r²SCAN predicts that rhombohedral InBN2 (R3m, No. 160) has a mean atomic volume of 10.6 Å3/atom.
PBE+D3(BJ) predicts that orthorhombic NbW3Se8 (Imm2, No. 44) (-1% biaxial strain in the (010) plane) has a mean atomic volume of 19.8 Å3/atom.
MACE-MPA-0+D3(BJ) (machine-learned potential) predicts that orthorhombic BaPbZr2O6 (Amm2, No. 38) has a mean atomic volume of 15.1 Å3/atom.
PBEsol gives cubic Ca2PbZrO6 (Fm-3m, No. 225) a wavenumber of the lowest-lying optical phonon at the Brillouin zone centre (negative if imaginary) of -239.3 1/cm.
As measured, LiNbO3 (R3c) has an optical gap of 3.91 eV (UV absorption edge at an absorption coefficient of 20 cm-1). HSE06@PBE predicts that ferroelectric LiNbO3 has a computed electronic band gap of 5.45 eV.
PBEsol gives orthorhombic CoNi3Ge2Si2 (Pmm2, No. 25) (-2.4% uniaxial strain along [010]) a mean atomic volume of 11.9 Å3/atom.
In the lab, K2SnO3 (Pnma) shows a = 5.74, b = 10.34, c = 7.14 Å (diffraction, on the paper's own axes). In the lab, unstrained K2SnO3 (Pnma) shows a density of 3.83 g/cm³ (X-ray density, X-ray diffraction). PBEsol predicts that K2SnO3 (Pnma) (+1.5% biaxial strain in the (100) plane) has a unit-cell parameter a of 5.732 angstrom, a lattice parameter b of 10.49 angstrom, a length of lattice vector c of 7.079 angstrom, a volumetric mass density of 3.821 g/cc, an average distance from each atom to its closest neighbor of 2.230 angstrom and a shortest center-to-vertex distance in the K coordination polyhedron of 2.672 angstrom.
r2SCAN+D3(BJ)-ATM gives antifluorite Rb2Se (Fm-3m) (+2.4% biaxial strain in the (110) plane) (remark: without LO-TO splitting) a highest optical phonon frequency at Γ of 103 1/cm.
Experimentally, unstrained CdF2 (Fm-3m) has a smallest direct gap of 8.4 eV. HSE06@PBE gives fluorite CdF2 (Fm-3m, No. 225) (+1.6% biaxial strain in the (111) plane) a computed minimum direct band gap of 5.383 eV.
HSE06@PBE predicts that monoclinic MgHgCl2Br2 (Cm, No. 8) has a computed electronic band gap of 3.23 eV.
Measurements on FeAsS (P21/c) find a band gap of 0.78 eV. HSE06 gives FeAsS (P21/c) a computed electronic band gap of 1.41 eV.
PBE predicts that Ti3Pt3Ge2Si (I-4m2) has a unit-cell parameter a of 4.211 angstrom, a length of lattice vector c of 17.88 angstrom, a volumetric mass density of 9.448 g/cc, an average distance from each atom to its closest neighbor of 2.571 angstrom, a shortest center-to-vertex distance in the Ti coordination polyhedron of 2.549 angstrom and a largest Ti–ligand distance in the first coordination shell of 2.597 angstrom.
PET-MAD-S 1.6 (machine-learned potential) gives orthorhombic BaGe6N8 (Imm2, No. 44) a mean atomic volume of 13.8 Å3/atom.
LDA predicts that AlCNi3 (Pm-3m) (+4.5% uniaxial strain along [110], other dimensions held) has an electronic DOS in a window of about ±0.2 eV centered on the Fermi energy of 0.445 states/eV per atom.
PBE+U gives orthorhombic TmGd2Pd4Ge4 (Immm, No. 71) a formation enthalpy of -0.85 eV/atom.
PBE+D3(BJ) predicts that hexagonal ScIn2Bi2As (P-6m2, No. 187) has a unit-cell parameter a of 4.663 angstrom, a length of lattice vector c of 11.04 angstrom, a volumetric mass density of 6.130 g/cc and an average distance from each atom to its closest neighbor of 2.744 angstrom.
PBEsol predicts that rhombohedral CuAlTi2O6 (R3, No. 146) (+2.4% biaxial strain in the (0001) plane) has a mean atomic volume of 10.0 Å3/atom.
LDA predicts that tetragonal NaBiTi2O6 (P4mm, No. 99) (+1.5% biaxial strain in the (001) plane, other dimensions held) has an energy difference ΔE with respect to the unstrained lattice of 5.094 meV/atom and an avg. in-plane stress (+ = tension) of 4.949 GPa.
PBEsol gives tetragonal perovskite BaTiO3 a wavenumber of the lowest-lying optical phonon at the Brillouin zone centre (negative if imaginary) of -109.9 1/cm.
Measurements on unstrained PbSnO3 (Fd-3m) find a band gap of 2.8 eV (powder, UV-vis diffuse reflectance). HSE06 gives orthorhombic PbSnO3 (Amm2, No. 38) (+2.25% biaxial strain in the (010) plane, other dimensions held) a computed electronic band gap of 1.85 eV.
rigid-ion Morse (force field) gives clinopyroxene CaMgSi2O6 (-0.75% uniaxial strain along [010]) an energy difference ΔE with respect to the unstrained lattice of 0.262 meV/atom and a tension-positive uniaxial stress of -1.002 GPa.
MACE-MPA-0+D3(BJ) (machine-learned potential) predicts that berndtite (SnS2) (P-3m1, No. 164) has a mean atomic volume of 22.2 Å3/atom.
Experimentally, GeSe (Pnma) has a band gap of 1.0 eV (single crystal, optical absorption). GW (G0W0@PBE) predicts that rhombohedral GeSe (R3m) (remark: doubtful: the step to a band edge, which was taken from another method's bands, may not hold here) has a computed electronic band gap of 0.22 eV.
PBEsol gives a sheet of Cd4S2SeTe an average distance from each atom to its closest neighbor of 2.678 angstrom, a thickness excluding van der Waals radii of 3.449 angstrom, a unit-cell parameter a of 3.841 angstrom, a lattice parameter b of 7.641 angstrom and a mean first-shell distance at the Cd site of 2.702 angstrom.